Simulation summary

r²SCAN predicts that Pt₂PdTe₃Se₃ in R3 has an atomic volume of 23.1 Å^3/atom.
PBEsol predicts that CaLi₄P₂ in R3̄m has a me* of 0.42 mₑ.
PET-MAD-S 1.6 (machine-learned potential) gives CdLi₂SiSeS₂Te in P1 a polycrystalline shear modulus in the Voigt-Reuss-Hill approximation of 17.65 GPa, an E_Hill of 45.95 GPa, a highest phonon frequency at q = 0 for the cell used in the calculation of 500.8 cm⁻¹, an enthalpy of mixing ΔH_mix from the Cm end members Li₂CdSiSe₃Te and Li₂CdSiS₃Te of -2.039 meV/atom, a Poisson's ratio νH in the Hill approximation of 0.302 and a longitudinal sound velocity vl (polycrystalline) of 4.069 km/s.
r²SCAN50 gives In₂Ba₃O₆ in I4/mmm a calculated bandgap energy of 5.16 eV. Measurements on it find a band gap of 2.8 eV (tetragonal, powder).
HSEsol gives PdHf₂Si₂ in Immm (under 1.5 GPa) a calculated bandgap energy of 0.00 eV.
HSE06 gives PtAl7 in P2/m an atomic volume of 15.6 Å^3/atom.
PET-OMat-S (machine-learned potential) predicts that Sc₂MgN in P6₃/mmc has a formation energy per atom of -0.99 eV atom⁻¹.
r²SCANh predicts that Cu₂LuLaO₂Se₂ in P4mm ((100) in-plane biaxial strain of -1%) has a calculated minimum vertical band gap of 2.163 eV.
r²SCAN predicts that platinum monosilicide (PtSi) in C2/m has a near-Fermi-level density of states (DOS, window half-width ≈ 0.2 eV) of 0.277 states/eV per atom, a mean Fermi velocity ⟨vF⟩ of 11.16 10⁵ m/s, a direction-averaged Drude plasma frequency of 7.758 eV and a ρ0λ averaged over transport directions of 9.667 10⁻¹⁶ Ω m². Measurements on PtSi (Pnma) find a plasma energy of 3.69 eV (film, IR ellipsometry).
rev-vdW-DF2 predicts that gallium monosulfide (GaS) in R3m has a formation energy per atom of -0.74 eV atom⁻¹. Experimentally, GaS (P63/mmc) has a formation enthalpy of -210 kJ/mol (298 K).
SevenNet-l3i5 (machine-learned potential) gives Ru5GeSi4 in P4/mmm a formation energy per atom of -0.55 eV atom⁻¹.
r²SCAN+D3(BJ) gives Mg₂YSbO₆ in R3 an atomic volume of 11.6 Å^3/atom.